DFT results

| Crystal | Space group | Case | Theory | Remark | Result | experiment |
|---|---|---|---|---|---|---|
| W3MoSe8 | Pmm2 | -0.8% uniaxial strain along [100] | GFN1-xTB (tight binding) | - | calculated min. direct gap 1.382 eV | - |
| SiGe5N8 | Pm, No. 6 | +1.5% biaxial strain in the (001) plane | DFT-r2SCAN | - | average electron effective mass 0.28 m_0 | - |
| ZrTiSiGe | Pmm2, No. 25 | -1.5% uniaxial strain along [100] | DFT-PBEsol | - | average DOS within approximately ±0.2 eV of the Fermi level 0.516 states/eV per atom; avg. Fermi velocity v_F 3.820 10⁵ m/s; energy relative to the unstrained structure 1.958 meV per atom; σ_uniaxial (tensile > 0) -2.360 GPa | - |
| Bi4S3Te3 | R3m, No. 160 | +1% biaxial strain in the (0001) plane | PBE0 | - | calculated min. direct gap 1.103 eV | unstrained Bi2Te1.5S1.5 (alloy, R-3m): band gap 0.2 eV (ARPES at 10-80 K) |
| delafossite CuAlO2 | R-3m | -0.8% biaxial strain in the (0001) plane | DFT-PBEsol | - | out-of-plane strain normal to (0001) 0.258 % | - |
| MgZnO2 | R3m | - | MACE-MPA-0 (machine-learned potential) | - | shear modulus (VRH average) 45.44 GPa; Young's modulus E in the Hill approximation 121.2 GPa; elastic modulus C11 205.4 GPa; elastic modulus C12 92.37 GPa; elastic modulus C13 73.93 GPa; elastic modulus C33 202.7 GPa | - |
| CdSiP2 | P3m1, No. 156 | on the lattice of GeSiP2 | r2SCAN+rVV10 | - | average DOS within approximately ±0.2 eV of the Fermi level 0.574 states/eV per atom; avg. Fermi velocity v_F 4.115 10⁵ m/s | - |
| fluorite-type Al2Cu | - | -3% biaxial strain in the (001) plane | DFT-PBE | without LO-TO splitting | maximum zone-center phonon frequency (no LO-TO splitting) 319 cm^-1 | - |
| Li3AuI4 | I4/mmm, No. 139 | - | LDA (VWN) | - | average DOS within approximately ±0.2 eV of the Fermi level 0.092 states/eV per atom | - |
| NiP2O6 | P-31m, No. 162 | - | WC | not the ground state | maximum local spin moment 1.629 μB | - |
| wurtzite CdS | P63mc | -2.4% uniaxial strain along [11-20] | DFT-PBEsol | - | calculated min. direct gap 1.009 eV | unstrained CdS (P63mc): band gap 2.4 eV (bulk) |
| HfSnSe4 | P-3m1, No. 164 | -1.6% biaxial strain in the (0001) plane | PBE+D3(BJ) | - | volume per atom 24 Å³/atom | - |